Formula; Symmetry; System; observed; Method; Calculated E_gap [eV]
InGa₃Al₄; Pm, monoclinic; -; -; DFT-PBEsol; 0.00
HfPtSSe3; Pm; sheet, 2 layers; -; revPBE; 0.50
AlGa₃P₄; P4̄3m, cubic; -; -; DFT-PBE; 1.63
CsCl-type cesium hydride; -; -; CsH (Fm-3m): band gap 4.4 eV (at zero pressure); HSEsol; 3.35
CuPt-ordered InGaSb2; R3m; (11-20) surface, 6.8 Å film; bulk Ga0.5In0.5Sb (alloy, F-43m): band gap 0.34 eV; DFT-PBE; 0.19
orthorhombic OsB2; Pmmn; (100) surface, 7.2 Å film; bulk OsB2 (Pmmn): band gap 0 eV (a metal, no gap); DFT-r2SCAN; 0.00
HfZrSi₂O₈; I4̄m2, tetragonal; -; -; DFT-PBE; 4.69
CdZnSSe; Pmc2₁, orthorhombic; -; Cd0.5Zn0.5S0.5Se0.5 (wurtzite, P63mc): band gap 2.43 eV (film, 300 K, optical transmission); DFT-PBEsol; 0.95
B4 zinc oxide; -; -; band gap 3.4 eV (298 K); HSE06@PBE; 2.47
SnGeO₄; Cmmm, orthorhombic; -; -; HSE03; 2.51
WMoTeS3; -; sheet; -; DFT-HSE06; 0.49
Co₃Cl₅Br; Cm, monoclinic; -; -; TASK; 1.26